DFT results

With DFT-HSE06, we obtain for a neutral As-on-Tl antisite defect in AsI2Sr2Tl [P-6m2] (under +0.75% of biaxial strain in the (0001) plane (on the ordered crystal's own axes), 24-atom cell) (remark: doubtful: the moment doesn't fit the electron count, so bands are partly filled on this k-mesh) a calculated largest energy gap near the Fermi level of 0.886 eV, a calculated energy gap between occupied and unoccupied states of 0.000 eV, a total magnetic moment per cell of 3 Bohr magnetons and a largest on-site spin moment of 1.203 Bohr magnetons.
With r2SCAN+rVV10, we obtain for Si on the B site (next to 2 N) in B4N3P [Cm] (1 in 16) a calculated largest energy gap near the Fermi level of 0.469 eV and a calculated energy gap between occupied and unoccupied states of 0.000 eV.
Calculations on BiSbTe3 [C2/m] with r2SCAN+D3(BJ) yield a calculated largest energy gap near the Fermi level of 0.252 eV and a calculated energy gap between occupied and unoccupied states of 0.252 eV.
Calculations on a neutral Sb-on-Al antisite (next to 1 As and 3 Sb) in Al3AsSb2 [Cm] (30-atom cell) with DFT-PBE yield a calculated largest energy gap near the Fermi level of 0.544 eV and a calculated energy gap between occupied and unoccupied states of 0.173 eV.
Calculations on an ultrathin sheet of Bi4S3Te3 with DFT-PBE yield a calculated largest energy gap near the Fermi level of 0.498 eV and a calculated energy gap between occupied and unoccupied states of 0.498 eV.
With HSE06@PBE, we obtain for BiSbSeTe2 [Cm] a calculated largest energy gap near the Fermi level of 0.342 eV and a calculated energy gap between occupied and unoccupied states of 0.342 eV.
With WC, we obtain for Ruddlesden-Popper barium orthoplumbate [I4/mmm] a calculated largest energy gap near the Fermi level of 1.443 eV and a calculated energy gap between occupied and unoccupied states of 1.443 eV. In the lab, Ba2PbO4 (I4/mmm) shows an optical gap of 1.45 eV (from a Tauc plot, at an unstated temperature, by diffuse reflectance, on a powder).
With optB88-vdW, we obtain for a neutral Si vacancy (site 1 of 2) in O8Si3Sn [Cmmm] (24-atom cell) a calculated largest energy gap near the Fermi level of 2.497 eV and a calculated energy gap between occupied and unoccupied states of 0.000 eV.
Calculations on Sb on the Sn site in C5Si4Sn [P3m1] (1 in 7) with DFT-r2SCAN yield a calculated largest energy gap near the Fermi level of 1.307 eV and a calculated energy gap between occupied and unoccupied states of 0.000 eV.
Calculations on YLuCl6 [P-6] with PBE0@PBE yield a calculated largest energy gap near the Fermi level of 6.012 eV and a calculated energy gap between occupied and unoccupied states of 6.012 eV.
With DFT-PBE, we obtain for a neutral Al vacancy in Ga3AlO6 (gallium aluminum oxide) [R3] (40-atom cell) a calculated largest energy gap near the Fermi level of 2.765 eV and a calculated energy gap between occupied and unoccupied states of 0.000 eV. In the lab, Al0.5Ga1.5O3 (alloy, monoclinic beta, C2/m) shows a band gap of 5.15 eV (film, XPS energy loss onset).
Calculations on a neutral Ge-on-Si antisite defect (site 1 of 2) in GeN8Si5 [I-4] (28-atom cell) with HSE06@PBE yield a calculated largest energy gap near the Fermi level of 5.054 eV and a calculated energy gap between occupied and unoccupied states of 5.054 eV.
With HSE06@PBE, we obtain for a neutral Se-on-S antisite defect (site 5 of 5) in S5Se3W4 [P1] (24-atom cell) a calculated largest energy gap near the Fermi level of 1.301 eV and a calculated energy gap between occupied and unoccupied states of 1.301 eV.
Calculations on B-type scandia [C2/m] with PBE0 yield a calculated largest energy gap near the Fermi level of 5.958 eV and a calculated energy gap between occupied and unoccupied states of 5.958 eV. As measured, Sc2O3 (cubic, Ia-3) has a band gap of 6.0 eV.
Calculations on a neutral N vacancy in ClNNaSc [R3m] (52-atom cell) with HSEsol yield a calculated largest energy gap near the Fermi level of 2.031 eV, a calculated energy gap between occupied and unoccupied states of 0.757 eV, a total magnetic moment per cell of 1 Bohr magnetons and a largest on-site spin moment of 0.084 Bohr magnetons.
With DFT-r2SCAN, we obtain for a neutral As-on-P antisite in Al4AsP3 [P-43m] (32-atom cell) (remark: doubtful) a calculated largest energy gap near the Fermi level of 1.596 eV.
With PBE+D3(BJ), we obtain for C on the N site (site 1 of 8) in Ge2N4Si [Pm] (1 in 16) a calculated largest energy gap near the Fermi level of 1.373 eV and a calculated energy gap between occupied and unoccupied states of 0.635 eV.
Calculations on pseudocubic cadmium indium selenide (under +1% of biaxial strain in the (001) plane) with r2SCAN0 yield a calculated largest energy gap near the Fermi level of 2.712 eV and a calculated energy gap between occupied and unoccupied states of 2.712 eV. When unstrained CdIn2Se4 (α, P-42m) is measured, the band gap is 1.51 eV (indirect, absorption edge).
With r2SCAN+rVV10, we obtain for WMoO6 (tungsten molybdenum oxide) [Pc] a calculated largest energy gap near the Fermi level of 1.937 eV and a calculated energy gap between occupied and unoccupied states of 1.937 eV.
With DFT-PBEsol, we obtain for a neutral Zn vacancy in CdZnTe2 (cadmium zinc telluride) [P-4m2] (32-atom cell) a calculated largest energy gap near the Fermi level of 0.923 eV and a calculated energy gap between occupied and unoccupied states of 0.000 eV.
Calculations on S on the As site in AlAsInP [Pmm2] (12.5% S) with revPBE (remark: doubtful: the moment doesn't fit the electron count, so bands are partly filled on this k-mesh) yield a calculated largest energy gap near the Fermi level of 0.881 eV and a calculated energy gap between occupied and unoccupied states of 0.000 eV.
Calculations on tetragonal zirconium dioxide with HSE06@PBE yield a calculated largest energy gap near the Fermi level of 6.090 eV and a calculated energy gap between occupied and unoccupied states of 6.090 eV. Measurements on it find a band gap of 5.8 eV (tetragonal).
Calculations on a sheet of W2Mo2S5Se3 with HSEsol yield a calculated largest energy gap near the Fermi level of 2.099 eV and a calculated energy gap between occupied and unoccupied states of 2.099 eV.
With DFT-PBEsol, we obtain for a neutral Li interstitial in CuPt-ordered InAlP2 [R3m] (28-atom cell) a calculated largest energy gap near the Fermi level of 1.264 eV and a calculated energy gap between occupied and unoccupied states of 0.000 eV. In the lab, Al0.5In0.5P (alloy, F-43m) shows a smallest direct gap of 2.61 eV (film, 6e+17 carriers per cm³, p-type cladding layer in laser structure, photoreflectance).